Simulation summary

Task: estimate the SevenNet-0 (machine-learned potential) result for SrTe3 (P-421m) (remark: doubtful).
Answer: V/N 34 Å^3/atom

Q: What does DFT (LDA) give for O4 W1 Y1 (Cmmm)?
A: The V/N is 12 Å^3/atom.

Task: estimate the r2SCAN+D3(BJ) result for C34H44 (P-1) (at 3 GPa).
Answer: V/N 7 Å^3/atom
Experiment gives C34H44 (P-1) at ambient pressure a volume of 8.63 Å³/atom (223 K, diffraction).

Task: estimate the TM result for Co1 Fe2 (P-3m1).
Answer: DOS within ~0.2 eV of E_F 0.515 states/eV per atom, average electron speed at the Fermi level 4.878 10⁵ m/s, spin polarisation near the Fermi level -38.34 % and highest spin magnetic moment among all atomic sites 2.532 μ_B

Q: What does DFT (LDA) give for Li3SbS4 (I4/mmm) (at 6 GPa) (remark: doubtful: the average over energy may be far from the value at the Fermi level itself, and can even change the other way)?
A: The DOS within ~0.2 eV of E_F is 0.475 states/eV per atom.

Task: estimate the MS-B86bl result for Ge2 Si4 Ti2 W1 (C2/m) (remark: doubtful: it includes the strain energy of another functional's geometry).
Answer: heat of formation -0.3 eV/atom

Q: What does DFT-r2SCAN give for URhIn (P-62m) (+0.5% biaxial strain in the (0001) plane)?
A: The DOS within ~0.2 eV of E_F is 1.169 states/eV per atom, the spin polarisation near the Fermi level is 38.71 % and the highest spin magnetic moment among all atomic sites is 2.273 μ_B.

Q: What does DFT (LDA) give for CO2-III (Cmce) (under 2 GPa)?
A: The electron effective mass is 1.24 m0.

Q: What does DFT-PBEsol give for B1 AlN (-1% [110] uniaxial strain)?
A: The directionally averaged hole effective mass (harmonic mean) is 0.593 m0, the strain energy per atom is 1.520 meV atom⁻¹ and the uniaxial stress σ (positive in tension) is -5.771 GPa.

Q: What does LAK give for As1 B2 Ga1 N2 (Fmm2) (at the lattice parameters of AlB2N2As)?
A: The electron effective mass is 0.33 m0.

Q: What does DFT-PBEsol give for Ag4 Hg2 S3 Se1 Sn2 Te4 (Cm) (under 2 GPa)?
A: The maximum first-shell Ag–neighbour separation r_max is 2.788 angstrom and the relative volume change is -5.115 %.

Q: What does r2SCAN+D3(BJ) give for Ag4 Cd1 Sc5 (P4/mmm)?
A: The heat of formation is -0.3 eV/atom.